DFT results

Experiment gives unstrained Ta3Au (Pm-3n) a volume of 17.78 Å³/atom (diffraction). At the HSE06 level, A15 Ta3Au in Pm-3n (+1% uniaxial strain along [001]) shows a volume of 17.8 Å³ per atom.
According to r²SCAN, tetragonal BInN2 in P-4m2 has a volume of 10.0 Å³ per atom.
At the optB88-vdW level, tetragonal Au2CdGeTe4 in I-42m shows a density of states within about 0.2 eV of the Fermi level of 0.140 states/eV per atom.
At the PET-OMat-S (machine-learned potential) level, Au2AgSn in P4/mmm shows a shear modulus (Hill average) of 16.23 GPa, a Young's modulus (Hill average) of 45.89 GPa, an elastic constant C11 of 91.43 GPa, an elastic constant C12 of 83.17 GPa, an elastic constant C13 of 80.91 GPa and an elastic constant C33 of 144.5 GPa.
At the SCAN+rVV10 level, monoclinic CGe3Si2Sn2 in Cm shows a formation energy of 0.27 eV per atom.
At the PBEsol level, monoclinic BrCl3Se2Sr4 in Cm shows a bulk modulus of 19 GPa.
According to PET-OMAD-S (machine-learned potential), orthorhombic ordered Sn0.5Ge0.5 in Imm2 has a volume of 28.5 Å³ per atom.
At the PBEsol level, tetragonal Al3Rh2 in I4/mmm shows a density of states within about 0.4 eV of the Fermi level of 0.471 states/eV per atom and a highest zone-centre vibration of the computed cell of 385.9 cm⁻¹.
According to mBEEF, VHfCN in I41md has a formation energy of -1.04 eV per atom.
According to MACE-MPA-0 (machine-learned potential), rhombohedral NaNbO6Sc2 in R3 has a shear modulus (Hill average) of 57.22 GPa, a Young's modulus (Hill average) of 147.3 GPa, an elastic constant C11 of 215.5 GPa, an elastic constant C12 of 99.45 GPa, an elastic constant C13 of 57.39 GPa and an elastic constant C33 of 187.8 GPa.
According to r²SCAN, cubic Cd3PbSe4 in Pm-3m (remark: doubtful: the cell and its end members may not have kept one structure) has an energy of mixing from PbSe and CdSe in the Fm-3m structure of 47.07 meV/atom.
Measurements on unstrained As2Se3 (C2/m) find a volume of 23.13 Å³/atom (diffraction). At the rVV10 level, monoclinic As2Se3 in C2/m (+3% uniaxial strain along [100]) shows a volume of 25.6 Å³ per atom.
At the DD-RSH-CAM level, tetragonal ordered GaP0.5Sb0.5 in I-42d shows a theoretical band gap of 1.51 eV.
At the SevenNet-l3i5 (machine-learned potential) level, cubic GaHfMgRh in F-43m shows a formation energy of -0.54 eV per atom.
At the HSE06 level, trigonal SbTe2Y3 in P-3m1 (remark: doubtful: it includes the strain energy of another functional's geometry) shows a formation energy of -1.52 eV per atom.
At the PBEsol level, MnP-type GePt (+1.5% biaxial strain in the (100) plane) (remark: without LO-TO splitting) shows a highest zone-center phonon of 247 cm⁻¹.
According to PBEsol, tetragonal CdIn2S4 in I4/m has a formation energy of -0.52 eV per atom.
At the r²SCAN level, trigonal ordered In0.5Al0.5N in P3m1 (at 6 GPa) (remark: without LO-TO splitting) shows a highest zone-center phonon of 761 cm⁻¹.
At the MS-PBEl level, Si5C3 in I-42m (+3% uniaxial strain along [001]) shows a volume of 12.8 Å³ per atom.
At the PBEsol level, Ca2Co2AgAuGe4 in C222 (remark: not the ground state) shows a density of states within about 0.4 eV of the Fermi level of 0.630 states/eV per atom, a spin polarisation near the Fermi level of -22.05 %, a shear modulus (Hill average) of 39.64 GPa, a Young's modulus (Hill average) of 104.0 GPa, a highest zone-centre vibration of the computed cell of 245.2 cm⁻¹ and a largest spin moment on one atom of 1.084 μB.
At the r²SCAN level, Ag2SiSn in P4/mmm shows a formation energy of 0.35 eV per atom.
At the r²SCAN level, monoclinic CaCl4K2 in C2/m shows a mean distance from the K site to its 4 nearest neighbours of 3.184 Å.
Experimentally, unstrained Ni3In (P63/mmc) has a band gap of 0 eV (a metal, no gap). According to PBEsol+DMFT, Ni3In in Pm-3m (+2.4% uniaxial strain along [001]) has a theoretical band gap of 0.00 eV.
According to LDA, monoclinic I6SnSr2 in C2/m has a hole mass (harmonic mean over directions) of 1.032 m_e.